Calculations on Ag1 Ga1 Se1 Te1 (11-1) (Cc) with r2SCAN+rVV10 yield a surface energy of 0.45 J m-2.
With PBEsol, we obtain for Al1 Sb1 Te1 Zn1 (R3m) an enthalpy of formation of -0.25 eV atom⁻¹.
Calculations on TlCu2Se2 (I4/mmm) with r2SCAN+rVV10 yield an enthalpy of formation of -0.31 eV atom⁻¹. Measurements on it find a formation enthalpy of -118.6 kJ/mol (298 K, EMF of cells with a Cu+ solid electrolyte).
With DD-r2SCANH with spin-orbit coupling, we obtain for beta-ZnP2 a smallest vertical gap relative to the band gap E_g, both from DD-r2SCANH of 0.00 eV.
Calculations on Al2 B2 Ba1 O7 (R32) with HSE06 yield a computed E_g^dir of 6.43 eV and a computed E_g^SOC of 6.38 eV. Experiment gives it an optical gap of 6.19 eV.
Calculations on intermetallic Li2MnPt9 (P4/mmm) with r2SCAN yield a net spin moment of 0.00 μB per atom.
With r2SCAN, we obtain for scandium nickel sulfide (Sc2NiS) (R-3m) a net spin moment of 0.00 μB per atom.
Calculations on scandium bismuth selenide (Sc2BiSe) (R-3m) with r2SCAN yield a computed E_g of 0.00 eV.
Calculations on intermetallic Y3Ni2Ga7 (Cmmm) with r2SCAN yield a bulk modulus K of 94 GPa.
With r2SCAN+U, we obtain for zinc tungsten oxide (Zn2W3O8) (P63mc) a theoretical density of 9.31 g cm⁻³ and an energy relative to the most stable decomposition products of 47 meV per atom.
With HSE06, we obtain for lanthanum gold oxide (LaAuO3) (Pbcm) a computed E_g^dir of 3.51 eV.
With r2SCAN, we obtain for the (20-21) surface of Nd3Ga3Al2SnO14 (P321) a surface energy of 1.40 J m-2.
With r2SCAN, we obtain for Co21B6Sb2 (Fm-3m) an enthalpy of formation of -0.08 eV atom⁻¹.
With r2SCAN, we obtain for iridium tantalum oxide (IrTaO4) (I41md) a lattice thermal conductivity along the most conductive direction at 300 K (BTE, r2SCAN) of 14.52 W/m-K.
With r2SCAN+rVV10, we obtain for B2 La3 N4 (Immm) a bulk modulus K of 148 GPa.
With r2SCAN+rVV10, we obtain for In2BiTe (P-3m1) (no spin) a theoretical density of 6.30 g cm⁻³, a crystal binding energy relative to isolated atoms of 2.75 eV atom⁻¹ and a total density of states (TDOS) at E_F of 0.023 per eV per atom.
Calculations on monoclinic FePO4 (11-1) (P21/c) with r2SCAN+U yield a valence band maximum below the vacuum level of 7.65 eV.
With r2SCAN, of the electrons alone, at long wavelengths, we obtain for Ge1 O5 Sn1 Sr1 (P-1) an optical anisotropy Δn of 0.053 and a refr. index of 1.863.
With r2SCAN, we obtain for palladium copper germanide (Pd8CuGe2) (Immm) a bulk modulus K of 169 GPa.
With Boltzmann equation in r2SCAN, we obtain for NaAl5Ti2O12 (Pbam) a coherence fraction κ_C/(κ_P + κ_C) at 300 K from r2SCAN BTE calculations of 9.99 %, a lattice thermal conductivity anisotropy ratio κ_max/κ_min at 300 K (BTE, r2SCAN) of 4.17, a lattice thermal conductivity along the least conductive direction at 300 K (BTE, r2SCAN) of 4.05 W/m-K, an average frequency-normalised phonon linewidth at 300 K (Boltzmann transport, r2SCAN) of 1.73 % and a mean phonon thermal conductivity at 300 K calculated with the r2SCAN functional of 8.56 W/m-K.
Calculations on hafnium tungsten oxide (HfW2O8) (C2/c) with Boltzmann equation in r2SCAN yield a coherence fraction κ_C/(κ_P + κ_C) at 300 K from r2SCAN BTE calculations of 18.62 %, a lattice thermal conductivity anisotropy ratio κ_max/κ_min at 300 K (BTE, r2SCAN) of 1.38, a lattice thermal conductivity along the least conductive direction at 300 K (BTE, r2SCAN) of 1.96 W/m-K, an average frequency-normalised phonon linewidth at 300 K (Boltzmann transport, r2SCAN) of 2.45 % and a mean phonon thermal conductivity at 300 K calculated with the r2SCAN functional of 2.36 W/m-K.
Calculations on magnesium zirconium nitride (MgZr4N5) (I4/m) with linear response in r2SCAN yield a λ_e-ph of 0.50.
With r2SCAN, we obtain for intermetallic BaAuGa (P213) a theoretical density of 7.93 g cm⁻³, an energy relative to the most stable decomposition products of -42 meV per atom, a crystal binding energy relative to isolated atoms of 3.50 eV atom⁻¹ and a total density of states (TDOS) at E_F of 0.23 per eV per atom.
Calculations on sillenite Bi25FeO40 (211) (P23) with r2SCAN+U yield a surface energy of 0.54 J m-2.
With G₀W₀@r2SCAN, we obtain for cerussite (PbCO3) a computed E_g^dir (G0W0, no excitonic effects) of 5.53 eV.
Calculations on NaTl-type NaIn with r2SCAN yield a theoretical density of 4.66 g cm⁻³, an energy relative to the most stable decomposition products of -6 meV per atom, a crystal binding energy relative to isolated atoms of 1.99 eV atom⁻¹ and a total density of states (TDOS) at E_F of 0.14 per eV per atom. Experimentally, it has a density of 4.7 g/cm³ (B32).
Calculations on P2 Se6 Tl1 Y1 (P21) with r2SCAN yield a net spin moment of 0.00 μB per atom.
With strained cells' levels (r2SCAN, without spin-orbit coupling), we obtain for chalcopyrite BeSiSb2 (I-42d) a conduction-band deformation potential of 1.6 eV.
With r2SCANh, we obtain for mercury zinc sulfide (HgZn3S4) (Pmn21) an enthalpy of formation of -0.82 eV atom⁻¹.
Calculations on B2 Co1 Cu2 O6 (P21/c) with r2SCAN+U yield an enthalpy of formation of -1.74 eV atom⁻¹.
With Meep, on r2SCAN, we obtain for intermetallic TbCdGa (P-62m) an extinction ratio of the wire grid at 248 nm of 22.9 dB and a wire-grid polarizer transmittance at 248 nm of 46 %.
Calculations on barium iridium oxide (Ba4Ir2O9) (P-3m1) with r2SCAN yield a bulk modulus K of 93 GPa.